DFT results

crystal	symmetry	case	functional	volume [Å³/atom]	measured
zinc-blende MgS	-	-	DFT-r2SCAN	22.7	MgS (Fm-3m): volume 17.61 Å³/atom (diffraction)
Ba6MgZnO8	R32	-	rigid-ion Morse (force field)	18.9	-
Al6GaP6As	#160	-	DFT (LDA)	20.3	-
ZrCoF6	#148	-	DFT-PBEsol	16.1	volume 15.07 Å³/atom (diffraction)
Al2ZnNiIr2Zr3	#38	-	DFT-HSE06	16.6	-
In3GaSb3As	#25	-	LAK	33.9	-
Ni2LaMgP2	#164	-	N12	15.2	-
Ta2Nb3CN4	P3m1	-	DFT-HSE06	10.8	-
PbSe2	#205	under biaxial strain of +2.4% in the (111) plane	DFT-PBEsol	30.6	-
SrPt2Cd3	P6/mmm	-	DFT-r2SCAN	22.0	-
LiRbBr2	#71	pressurized to 3 GPa	DFT-r2SCAN	27.7	LiRbBr2 (Cmcm) at ambient pressure: volume 31.56 Å³/atom (diffraction)
Cd4Ca4Si3Ge	#107	-	r2SCAN+D3(BJ)-ATM	23.0	-
ZnAgSr	#129	-	r2SCAN+rVV10	25.3	-
MoSi2	#123	-	DFT-r2SCAN	15.8	MoSi2 (I4/mmm): volume 13.42 Å³/atom (diffraction)
AlGa2P3	#156	-	GFN1-xTB (tight binding)	22.1	-
CS14	R-3m	at 1.5 GPa	SevenNet-0+D3(BJ) (machine-learned potential)	22.9	CS14 (R-3m) at ambient pressure: volume 25.30 Å³/atom (diffraction)
HgCdSSe	#25	-	DFT-PBEsol	26.7	-
ZnGa2GeO6	P-3m1	-	MACE-MPA-0+D3(BJ) (machine-learned potential)	11.2	-
Ru	-	+1.5% axial strain in the [11-20] direction	DFT-r2SCAN	13.6	unstrained Ru (P63/mmc): volume 13.55 Å³/atom (diffraction)
AlFe2Zr2	#71	-3% axial strain in the [100] direction	DFT-PBEsol	15.6	-
AuRbC2	#123	-1.5% axial strain in the [001] direction	PET-OMat-S+D3(BJ) (machine-learned potential)	25.9	-
Mg4STe3	Cm	+1% biaxial strain in the (001) plane	PBEsol+D3(BJ)	29.4	-
PbSnAu2Ag2O4	#5	-	DFT-HSE06	17.8	-
Zn3CuBa	#107	-	DFT-HSE06	22.1	-